Computed values

Calculations on Cd5SeTe4 (space group I-4) (+4.5% uniaxial strain along [110]) with DFT-LDA yield a V/N of 33 A^3/atom.

With PET-OMat-S (machine-learned potential), we obtain for Ge2STe (space group R-3m) a V/N of 23 A^3/atom.

Calculations on Nb3Rh (space group Pm-3n) (-1.6% biaxial strain in the (001) plane) with DFT (PBEsol) yield a V/N of 16 A^3/atom. Experimentally, unstrained Nb3Rh (Pm-3n) has a volume of 16.73 Å³/atom (diffraction).

With DFT (PBEsol), we obtain for Ga2PN (space group P-4m2) (at 8 GPa) a V/N of 14 A^3/atom.

With PBE+D3(BJ), we obtain for Ag2ClI (space group P4mm) a V/N of 25 A^3/atom.

With r2SCAN meta-GGA, we obtain for Ga4P3As (space group Amm2) a V/N of 21 A^3/atom.

With DFT (PBEsol), we obtain for InS (space group Pnnm) (relaxed from P21/c) a V/N of 23 A^3/atom. In experiments on it, the volume is 23.29 Å³/atom (diffraction).

With rev-vdW-DF2, we obtain for rock-salt RbH (space group Fm-3m) a V/N of 27 A^3/atom. When RbH (Fm-3m) is measured, the volume is 27.35 Å³/atom (298 K, diffraction).

Calculations on Ge2Si3C3Sn2 (space group R3m) (+1.6% biaxial strain in the (0001) plane) with MACE-MPA-0 (machine-learned potential) yield a V/N of 18 A^3/atom.

With DFT-LDA, we obtain for GaIn3Te2Se2 (space group F222) (under 4.5 GPa) a V/N of 24 A^3/atom.

Calculations on Cu3AgPt (space group R3m) with EAM (force field) yield a V/N of 14 A^3/atom.

With DFT (PBEsol), we obtain for ReWO6 (space group P4/mmm) (under 9 GPa) a V/N of 13 A^3/atom.

Calculations on MnTe (space group Cmcm) with DFT-LDA yield a V/N of 22 A^3/atom. Measurements on MnTe (P63/mmc) find a volume of 25.25 Å³/atom (diffraction).

Calculations on Co3PdGe4 (space group Pm) with DFT (PBE) yield a V/N of 14 A^3/atom.

Calculations on MgCdTe2 (space group P3m1) with DFT (PBE) yield a V/N of 35 A^3/atom.

Calculations on YLaO3 (space group P-3m1) (under biaxial strain of +1.5% in the (0001) plane) with PET-OMat-S (machine-learned potential) yield a V/N of 15 A^3/atom.